DFT results

Compound  Space group  Functional  Result  experimental value
hashemite (barium chromate)  -  DFT-PBEsol  lattice parameter a 9.024 Å; b 5.481 Å; c lattice constant 7.275 Å  a = 9.117, b = 5.526, c = 7.335 Å (powder X-ray diffraction at ambient conditions, on the paper's own axes)
BGSe  Pc, #7  vdW-DF3-opt2  lattice parameter a 7.672 Å; b 6.547 Å; c lattice constant 14.718 Å; unit cell parameter beta 121.18 degrees  a = 7.625, b = 6.511, c = 14.702 Å (X-ray diffraction, on the paper's own axes)
Ti2AlN  P63/mmc  revPBE  lattice parameter a 3.007 Å; c lattice constant 13.712 Å  a = 2.994 Å (hexagonal H phase)
NaCaB5O6(OH)6·5H2O  P-1  LAK  lattice parameter a 6.627 Å; b 8.730 Å; c lattice constant 12.768 Å; unit-cell parameter α 105.45 degrees; unit cell parameter beta 90.56 degrees; angle between the a and b axes 108.64 degrees  -